Calculations on the (110) facet of sinoite (Si2N2O) (18.8 Å thick layer) with HSE06@PBE yield a conduction band minimum below the vacuum level of 2.42 eV. In experiments on InSe (layered, R3m), the electron affinity is 4.45 eV (few layers). With HSE06@PBE, we obtain for an ultrathin sheet of γ-InSe (2-layer stack) a conduction band minimum below the vacuum level of 4.38 eV. Calculations on the (010) surface of GaAl2Sb3 [Imm2] (19.6 Å film) with LAK yield a conduction band minimum below the vacuum level of 3.87 eV. Calculations on the (11-20) surface of ZnHgSeTe [R3m] (8.6 Å film) with PBEsol+D3 yield a conduction band minimum below the vacuum level of 4.14 eV. With HSE06@PBE, we obtain for an ultrathin sheet of monoclinic HfZrS2Se2 [Cm] (2-layer stack) (remark: doubtful) a conduction band minimum below the vacuum level of 4.77 eV. Measurements on the (110) surface of GaAs (F-43m) find an electron affinity of 4.07 eV (single crystal, (110) face, photoelectric threshold minus gap). With PBE+D3(BJ), we obtain for the (110) surface of zinc-blende GaAs [F-43m] (10.1 Å film) a conduction band minimum below the vacuum level of 4.11 eV. Calculations on a sheet of 3R-WS2 [R3m] (2 layers) with PBE+D3(BJ) (remark: doubtful) yield a conduction band minimum below the vacuum level of 3.85 eV. Calculations on the (11-20) trigonal InAl2Sb3 surface [P3m1] (4.5 Å thick layer) with PBE0@PBE yield a conduction band minimum below the vacuum level of 3.13 eV. Calculations on a (10-10)-oriented film of ZnTe (ca. 7 Å thick, outermost tellurium exchanged for sulfur) with HSE06@PBE yield a conduction band minimum below the vacuum level of 3.65 eV. Measurements on SnO (P4/nmm) find an electron affinity of 3.8 eV (printed film about 4 nm thick, UPS). With HSE06@PBE, we obtain for an ultrathin sheet of orthorhombic SnO [Pmn21] (2-layer stack) a conduction band minimum below the vacuum level of 2.91 eV. When SnO2 (P42/mnm) is measured, the electron affinity is 4.9 eV. Calculations on the (0001) trigonal SnO2 surface [P3121] (12.5 Å thick layer) with PBEsol+D3(BJ) yield a conduction band minimum below the vacuum level of 5.79 eV. With HSE06, we obtain for the (010) monoclinic In2Al2N3P surface [Cm] (3.5 Å thick layer) a conduction band minimum below the vacuum level of 3.32 eV. Calculations on the (11-20) rhombohedral K5Cl3Br2 surface [R-3m] (6.8 Å thick layer) with PBEsol yield a conduction band minimum below the vacuum level of 1.58 eV. Calculations on the (010) monoclinic ZrTiS4 surface [P21/m] (5.6 Å thick layer) with PBEsol yield a conduction band minimum below the vacuum level of 5.43 eV. Calculations on a sheet of In2TeSe [R3m] (1 layer) with HSE06@PBE (remark: doubtful) yield a conduction band minimum below the vacuum level of 3.87 eV. Calculations on the (11-20) rhombohedral ScInN2 surface [R-3m] (8.2 Å thick layer) with LDA yield a conduction band minimum below the vacuum level of 4.01 eV. Calculations on an ultrathin sheet of hexagonal In2SeS [P63mc] (thickness 1 layer) with r2SCAN+D3(BJ) (remark: doubtful) yield a conduction band minimum below the vacuum level of 4.27 eV. Calculations on the (110) tetragonal Y2Sc2InN5 surface [I4mm] (4.7 Å thick layer) with PBEsol yield a conduction band minimum below the vacuum level of 2.57 eV. Calculations on an ultrathin sheet of In4Te3S with r2SCAN (remark: doubtful) yield a conduction band minimum below the vacuum level of 4.14 eV. With PBE, we obtain for the (110) tetragonal ScAlN2 surface [P4/mmm] (6.5 Å thick layer) a conduction band minimum below the vacuum level of 2.45 eV. With PBE, we obtain for the (100) orthorhombic CaCdF4 surface [Pmmn] (5.8 Å thick layer) a conduction band minimum below the vacuum level of 3.17 eV. Calculations on the (100) orthorhombic HfZrO4 surface [Pmmn] (3.6 Å thick layer) with PBE yield a conduction band minimum below the vacuum level of 2.57 eV. Measurements on ZrO2 (phase not stated) find an electron affinity of 2.07 eV. With PBE, we obtain for the (001) surface of monoclinic ZrO2 [P21/c] (10.4 Å film) a conduction band minimum below the vacuum level of 3.42 eV. As measured, AgCl (Fm-3m) has an electron affinity of 3 eV. Calculations on the (110) NaCl-type AgCl surface (9.6 Å thick layer) with HSE06@PBE yield a conduction band minimum below the vacuum level of 4.20 eV.